PBE gives La₂Mn₂N₃Cl₃ [P6̄m2] a mass density of 4.423 g/cc, a nearest-neighbor distance averaged over all atoms of 2.303 Å, an a-axis lattice constant of 3.913 Å, a c of 15.17 Å and a mean bond length between the La site and its 3 nearest neighbours of 2.424 Å.

PBEsol predicts that Pb₂ZrRuO₆ [Fm3̄m] has a mass density of 8.928 g/cc, a nearest-neighbor distance averaged over all atoms of 2.148 Å, an a-axis lattice constant of 8.056 Å and a mean bond length between the Ru site and its 6 nearest neighbours of 1.959 Å.

PBEsol gives WSb₂ [Pnnm] a mass density of 10.48 g/cc, a nearest-neighbor distance averaged over all atoms of 2.744 Å, an a-axis lattice constant of 6.443 Å, a b of 6.980 Å, a c of 3.011 Å and a mean bond length between the W site and its 6 nearest neighbours of 2.752 Å.

r2SCAN+D3(BJ) predicts that LaTe₂ [P6₃/mmc] has a mass density of 5.781 g/cc, a nearest-neighbor distance averaged over all atoms of 3.211 Å, an a-axis lattice constant of 4.855 Å, a c of 11.09 Å and a smallest separation between any lanthanum atom and another atom of 3.228 Å. Measurements on LaTe2 (Fe2As structure, P4/nmm) find a density of 6.82 g/cm³.

PBEsol predicts that cubic BaMoO₃ (biaxial ε∥ = -2%, (110) plane) has a mass density of 7.378 g/cc, a nearest-neighbor distance averaged over all atoms of 2.146 Å, a shortest O–neighbor distance in the first coordination shell of 1.968 Å, a longest O bond length in the first coordination shell of 2.006 Å and an out-of-plane strain ε⊥ for the (110) orientation of 1.793 %. In experiments on unstrained BaMoO3 (perovskite type, Pm-3m), the density is 7.079 g/cm³ (X-ray cell volume).

PBE gives Pb₂PtMoH₁₂ [C2/m] a mass density of 6.280 g/cc, a nearest-neighbor distance averaged over all atoms of 1.788 Å, an a-axis lattice constant of 5.859 Å, a b of 7.152 Å, a c of 9.068 Å and an angle between the a and c axes of the conventional cell of 93.06 degrees.

PBE+D3(BJ) gives ZnSnO₂ [Imma] a mass density of 5.337 g/cc, a nearest-neighbor distance averaged over all atoms of 2.076 Å, an a-axis lattice constant of 5.509 Å, a b of 5.585 Å, a c of 8.742 Å and a mean bond length between the Zn site and its 4 nearest neighbours of 2.022 Å.

r2SCAN gives BaSnTi₂O₇ [Imma] a mass density of 5.630 g/cc, a nearest-neighbor distance averaged over all atoms of 2.021 Å, an a-axis lattice constant of 6.910 Å, a b of 7.366 Å, a c of 10.75 Å and a mean bond length between the Sn site and its 2 nearest neighbours of 1.984 Å.

PBEsol gives Sn₄Ge₃C [P4̄3m] a mass density of 5.865 g/cc, a nearest-neighbor distance averaged over all atoms of 2.413 Å, an a-axis lattice constant of 5.843 Å and a Sn-site bond distance averaged over the first neighbor shell of 2.289 Å.

PBEsol gives Fe₂OSe [R3̄m] (remark: not the ground state) a mass density of 6.972 g/cc, a nearest-neighbor distance averaged over all atoms of 2.216 Å, an a-axis lattice constant of 3.272 Å, a c of 15.93 Å and a mean bond length between the Se site and its 6 nearest neighbours of 2.567 Å.

PBE gives ordered Hf₀.₇₅Zr₀.₂₅O₂ [Amm2] a mass density of 9.239 g/cc, a nearest-neighbor distance averaged over all atoms of 2.066 Å, an a-axis lattice constant of 3.598 Å, a b of 7.193 Å, a c of 10.48 Å and a mean bond length between the Zr site and its 4 nearest neighbours of 2.077 Å.

PBEsol predicts that PbTi₂ZrS₆ [P4/mmm] has a mass density of 5.012 g/cc, a nearest-neighbor distance averaged over all atoms of 2.511 Å, an a-axis lattice constant of 4.412 Å, a c of 9.984 Å and a mean bond length between the Zr site and its 12 nearest neighbours of 2.932 Å.

PBE gives TaC [P3m1] a mass density of 11.37 g/cc, a nearest-neighbor distance averaged over all atoms of 2.086 Å, an a-axis lattice constant of 3.458 Å, a c of 13.60 Å and a mean bond length between the Ta site and its 4 nearest neighbours of 2.093 Å. Experiment gives TaC (NaCl type, Fm-3m) a density of 14.49 g/cm³.

PBE predicts that ordered ZnSn₀.₅Si₀.₅O₃ [R3] has a mass density of 5.846 g/cc, a nearest-neighbor distance averaged over all atoms of 1.890 Å, an a-axis lattice constant of 5.132 Å, a c of 13.96 Å and a mean bond length between the Sn site and its 6 nearest neighbours of 2.083 Å.

r2SCAN+D3(BJ) gives ScHO2 [Cmc21] a mass density of 3.093 g/cc, a nearest-neighbor distance averaged over all atoms of 1.536 Å, an a-axis lattice constant of 3.249 Å, a b of 12.78 Å, a c of 4.033 Å and a smallest separation between any scandium atom and another atom of 2.075 Å. In the lab, ScHO2 (orthorhombic, Cmcm) shows a density of 3.02 g/cm³.

PBE predicts that Nb3ZrN4 [Pm-3m] has a mass density of 7.959 g/cc, a nearest-neighbor distance averaged over all atoms of 2.231 Å, an a-axis lattice constant of 4.463 Å and a mean bond length between the Zr site and its 6 nearest neighbours of 2.231 Å.

PBEsol predicts that ZnMn [Pm-3m] has a mass density of 7.858 g/cc, a nearest-neighbor distance averaged over all atoms of 2.547 Å, an a-axis lattice constant of 2.940 Å and a mean bond length between the Zn site and its 8 nearest neighbours of 2.547 Å. In the lab, ZnMn (Pm-3m) shows a = 3.07 Å (diffraction).

PBEsol predicts that AlBN₂ [Pmn2₁] has a mass density of 3.416 g/cc, a nearest-neighbor distance averaged over all atoms of 1.636 Å, an a-axis lattice constant of 2.821 Å, a b of 5.042 Å, a c of 4.499 Å and a mean bond length between the Al site and its 4 nearest neighbours of 1.851 Å.

PBE gives Lu₆AuCd [Pm3̄] a mass density of 10.91 g/cc, a nearest-neighbor distance averaged over all atoms of 3.028 Å, an a-axis lattice constant of 5.914 Å and a mean bond length between the Cd site and its 12 nearest neighbours of 3.311 Å.

PBEsol predicts that InMnBr₃ [R3m] (remark: not the ground state) has a mass density of 4.676 g/cc, a nearest-neighbor distance averaged over all atoms of 2.710 Å, an a-axis lattice constant of 7.391 Å, a c of 9.220 Å and a mean bond length between the Br site and its 2 nearest neighbours of 2.632 Å.

PBEsol predicts that CoNiSn [P3m1] has a mass density of 9.841 g/cc, a nearest-neighbor distance averaged over all atoms of 2.495 Å, an a-axis lattice constant of 4.212 Å, a c of 5.192 Å and a mean bond length between the Sn site and its 11 nearest neighbours of 2.646 Å.

PBEsol predicts that Na₂YTe₂F [Cmmm] has a mass density of 4.068 g/cc, a nearest-neighbor distance averaged over all atoms of 2.708 Å, an a-axis lattice constant of 8.279 Å, a b of 9.056 Å, a c of 4.455 Å and a mean bond length between the Te site and its 6 nearest neighbours of 3.084 Å.

r2SCAN+D3(BJ) gives BiI [Pm3̄m] a mass density of 8.653 g/cc, a nearest-neighbor distance averaged over all atoms of 3.472 Å, an a-axis lattice constant of 4.009 Å and a smallest separation between any bismuth atom and another atom of 3.472 Å.

PBEsol predicts that Pb₂SrIrO₆ [Fm3̄m] has a mass density of 8.763 g/cc, a nearest-neighbor distance averaged over all atoms of 2.157 Å, an a-axis lattice constant of 8.429 Å and a mean bond length between the Pb site and its 12 nearest neighbours of 2.988 Å.